Simulation summary

ReAg2Cl6 [R-3, #148], neutral antisite Ag on the Re sublattice (Ag_Re), 36-atom host supercell, chemical potentials taken from the elemental phases
functional: rVV10
remark: not the ground state
formation energy E_f: 1.3 eV

InGa2N3 [I-4m2], Sn substituting for Ga, under +2% of biaxial strain in the (001) plane (on the ordered crystal's own axes), 1 in 10
functional: PBEsol
substitution energy E_sub: 1.7 eV

Bi4O4Cl3Br [Amm2, #38], ultrathin sheet, 2-layer slab
functional: PBE+D3(BJ)
mean NN distance: 2.578 Å
vertical distance between the top and bottom atoms: 13.18 Å
mean layer spacing: 7.646 Å

La2Ti2SiO9 [C2/m], neutral O vacancy (site 1 of 7), 28-atom cell, from the pure elements
functional: SevenNet-l3i5+D3(BJ) (machine-learned potential)
formation energy E_f: 5.8 eV

GaAl5Sb6 [Cm, #8], Te atom occupying a Sb lattice site (Te_Sb) (site 2 of 6), x_Te = 8.33%
functional: PBEsol
a: 18.90 Å
b lattice parameter: 4.395 Å
cell length c: 8.767 Å
avg. dopant–NN distance (4 neighbors): 2.757 Å
ΔV/V (per-atom volumes): 0.992 %

B1 vanadium monocarbide
functional: SCAN
average DOS within approximately ±0.4 eV of the Fermi level: 0.550 states/eV per atom

Mg4GeSiO8 [P3m1, #156], neutral antisite Si on the Mg sublattice (Si_Mg) (site 1 of 2), simulation box of 28 atoms
functional: PBE
avg. 1NN radial relaxation around the defect (+ outward, − inward): 0.118 Å
displacement d_max of the most displaced host atom: 0.312 Å

In3GaTe2Se2 [P3m1, #156], neutral Te vacancy defect (Vac_Te) (site 1 of 2), simulation box of 32 atoms
functional: PBE+D3(BJ)
avg. 1NN radial relaxation around the defect (+ outward, − inward): -0.359 Å
displacement d_max of the most displaced host atom: 0.385 Å

chalcopyrite silver gallium diselenide (110) [I-42d, #122], 8.4-Å-thick slab
functional: vdW-DF2
calculated minimum vertical band gap: 1.447 eV
observed: bulk AgGaSe2 (I-42d): band gap = 1.7 eV (optical absorption edge)

CoNi2Si6 [P-3m1, #164], neutral antisite Co on the Si sublattice (Co_Si) (next to 3 Co, 1 Ni and 6 Si), simulation box of 36 atoms
functional: PBEsol
avg. 1NN radial relaxation around the defect (+ outward, − inward): -0.013 Å
displacement d_max of the most displaced host atom: 0.102 Å

V2Pt5NiSi8 [Pm]
functional: PBEsol
magnetic moment per atom: 0.1 μB per atom

TiSi (titanium monosilicide), film, in (010) orientation,, around 13 Å in thickness
functional: optB88-vdW
work function Φ: 3.8 eV